First-principles data

## AgZn3 (P63/mmc)
PBEsol, at 300 K with vibrations results
finite-temperature volume V at room temperature (DFT-PBEsol, vibrations included): 14.84 Å³ per atom

## LiGa2Al2 (I4/mmm, No. 139)
r²SCAN results
average volume per atom: 16.1 Å³ per atom

## NbO2I (Ama2)
HSE results
theoretical band-gap energy: 1.57 eV

## Ba(N3)Cl (P21/m, No. 11), gap: HSE06, wavelength: 589, thickness: 500
r²SCAN with independent particles and HSE06's gap, where absorption reaches 1 per μm results
remark: by direct transitions alone, 0.18 eV above the indirect gap
threshold energy hν for an absorption coefficient of 1 per micron: 5.54 eV

## SrSiP2 (I-42d, No. 122)
a fit to the RPA's screening (on r²SCAN's bands) results
inverse screening length μ: 1.24 Å⁻¹

## LaSbO2I2 (Cm, No. 8)
r²SCAN+rVV10 results
volumetric mass density: 5.79 g cm⁻³
decomposition energy (negative if stable): 14 meV/atom
crystal binding energy relative to isolated atoms: 4.63 eV/atom

## LiNbO3-type zinc metatitanate (R3c, No. 161)
r²SCAN results
average volume per atom: 10.3 Å³ per atom

## tribarium tungstate (Fm-3m, No. 225)
r²SCAN, averaged at 300 K results
⟨mh*⟩: 3.53 m_e

## LiPt2Cu (R-3m, No. 166)
phonons alone in PBEsol, at 300 K results
electron mean free path at room temperature: 21.6 nm

## LaBeSi (P-6m2, No. 187)
anisotropic Eliashberg theory in PBEsol results
superconducting transition temperature from anisotropic Eliashberg theory: 6.9 K

## BVO (Pmn21, No. 31)
DD-r²SCANH with spin-orbit coupling results
minimum direct energy gap less the fundamental gap with the dielectric-dependent hybrid DD-r²SCANH: 0.06 eV

## TlP2N3F2 (Fdd2, No. 43), temperature: 300
Boltzmann equation in PET-OMAD, on a structure that the potential relaxed and DFT didn't results
κC/(κP + κC) at room temperature (phonon BTE, ML potential): 18 %
relative contribution of four-phonon processes to the scattering of heat-carrying modes at room temperature, from the Boltzmann transport equation with a machine-learned potential: 13 %
Λ at κ_cum/κL = 0.5 (MLP-based phonon BTE, 300 K): 3.7 nm

## Ru3GaSiP (P212121)
HSE06 with spin-orbit coupling results
HSE06+SOC band gap: 0.58 eV
VBM spin splitting (HSE06): 72 meV
CBM spin splitting (HSE06): 52 meV
valence-band-edge valley splitting calculated with HSE06: 72 meV
Eg^dir − Eg (HSE06+SOC): 0.04 eV

## K2TcH9 (P-62m, No. 189)
HSE results
theoretical smallest valence-to-conduction band separation at the same k-point: 6.12 eV

## CsNbB2O6 (Cm)
r²SCAN results
net magnetization: 0.00 μB/atom

## tetradymite-type Sb2Te2Se
vdW-DF3-opt2 results
theoretical band-gap energy: 0.00 eV
experimental value: band gap = 0.34 eV (296 K, optical transmission)

## HfWTc2 (Fm-3m, No. 225)
r²SCAN results
phonon-limited resistivity at room temperature along the most conductive direction (r2SCAN): 10.08 uOhm cm
ratio of the largest to the smallest principal resistivity calculated with r2SCAN: 1
electrical resistivity due to phonon scattering at 77 K, calculated with Ziman's formula and the r2SCAN functional: 1.29 uOhm cm
phonon-limited (1/ρ)(dρ/dT) at room temperature from r2SCAN: 0.37 % per K
Drude mean free time of electrons at room temperature from the r2SCAN functional: 31.6 fs
intraband plasma energy at the r2SCAN level: 3.92 eV

## NaPdTl2 (Fm-3m, No. 225)
r²SCAN results
net magnetization: 0.00 μB/atom

## copper(I) nitride (Pm-3m, No. 221)
r²SCAN, of the electrons alone, at long wavelengths results
refractive index (RI): 3.540
optical anisotropy Δn: 0.000

## iridarsenite (iridium diarsenide) (P21/c, No. 14), temperature: 300
Boltzmann equation in PET-MAD, on a structure that the potential relaxed and DFT didn't results
κC/(κP + κC) at room temperature (phonon BTE, ML potential): 0.0 %
relative contribution of four-phonon processes to the scattering of heat-carrying modes at room temperature, from the Boltzmann transport equation with a machine-learned potential: 2 %
Λ at κ_cum/κL = 0.5 (MLP-based phonon BTE, 300 K): 121.3 nm

## Pt3Ga7 (Im-3m, No. 229)
r²SCAN, from the optical spectrum results
Drude plasma energy ħω_p: 4.98 eV

## Rb3TaO4 (Pmmn, No. 59)
r²SCAN results
remark: without LO-TO splitting
highest optical phonon frequency at Γ: 849 1/cm

## Sr3CaPt (Pm-3m, No. 221)
r²SCAN results
volumetric mass density: 3.84 g cm⁻³
decomposition energy (negative if stable): 65 meV/atom
crystal binding energy relative to isolated atoms: 3.06 eV/atom
density of states at the Fermi energy: 0.60 per eV per atom

## RbPt4Si3 (P4/mmm, No. 123)
phonons alone in r²SCAN, at 300 K results
electronic mean free path ℓ at room temperature calculated with r²SCAN: 10.9 nm

## Heusler Au2ZrIn (Fm-3m)
r²SCAN results
E_f: -0.52 eV/atom

## Li12Zn3Al3Sn2 (Imm2, No. 44)
GGA-PBEsol results
net magnetization: 0.00 μB/atom

## NaGaI3Cl (P21/c, No. 14)
GGA-PBEsol results
average volume per atom: 35.9 Å³ per atom

## Na11Li(PO4)4 (P-421c)
r²SCAN results
remark: without LO-TO splitting
highest optical phonon frequency at Γ: 1097 1/cm

## TlAu(SeO4)2 (C2/m)
r²SCAN+rVV10 results
theoretical hydrostatic band-gap deformation potential (∂Eg/∂ ln V): 4.21 eV
hydrostatic pressure coefficient of Eg: -134.8 meV per GPa
theoretical volume deformation potential of the minimum direct band gap: 4.30 eV

## MgBeS4 (P21/c)
r²SCAN results
E_f: -0.78 eV/atom

## AgBiO2 (R-3m)
r²SCAN results
electronic dielectric permittivity εel (r2SCAN meta-GGA): 5.99

## chalcopyrite lithium aluminum telluride
at 0 K, r²SCAN results
largest component of the clamped Pockels tensor: 2.54 pm/V
clamped n³r along the optimal direction: 33.3 pm/V
largest clamped electro-optic figure of merit n³r/ε with ε along the field: 4.35 pm/V